Task: estimate the GGA-PBEsol result for lanthanum lutetium oxide in P3m1 (+0.75% (0001) biaxial strain).
Answer: total (electronic + ionic) dielectric constant 21.9
As measured, unstrained LaLuO3 (perovskite, Pnma) has a static permittivity of 22 (single crystal).

Task: estimate the GGA-PBEsol result for a two-dimensional structure of ReSeTe.
Answer: electronic density of states near the Fermi level (within about 0.2 eV) 0.326 states/eV per atom

Q: What does GGA-PBEsol give for InGaSbBi in R3m (+3% (10-10) biaxial strain)?
A: The electronic density of states near the Fermi level (within about 0.2 eV) is 0.126 states/eV per atom, the strain-induced change in total energy is 12.16 meV per atom and the average in-plane stress (σ_xx + σ_yy)/2 (tensile > 0) is 1.958 GPa.

Q: What does GGA-PBEsol give for SnCd2Se2Te in P-3m1?
A: The cell volume per atom is 25.2 A^3/atom.

Task: estimate the WC result for MgZnO2 in P3m1 (+1.5% biaxial strain in the (0001) plane).
Answer: calculated E_g 1.62 eV
As measured, MgZnO2 (alloy, P63mc) has a band gap of 4.5 eV (film).

Task: estimate the MACE-MPA-0+D3(BJ) (machine-learned potential) result for HfPtSe4 in P2/m (+1% (100) biaxial strain).
Answer: strain-induced change in total energy 1.283 meV per atom and average in-plane stress (σ_xx + σ_yy)/2 (tensile > 0) 0.913 GPa

Task: estimate the DFT-LDA result for fluorite-type Al2Cu in Fm-3m (started as I4/mmm).
Answer: ΔE_f -0.21 eV per atom
In experiments on Al2Cu (I4/mcm), the formation enthalpy is -9.75 kcal/mol, or -0.141 eV/atom (298 K).

Q: What does PBEsol+D3(BJ) give for AuCu3Sn4 in P-3m1 (sheared by +3.6% between the [11-20] and [1-100] axes)?
A: The electronic density of states near the Fermi level (within about 0.2 eV) is 0.356 states/eV per atom.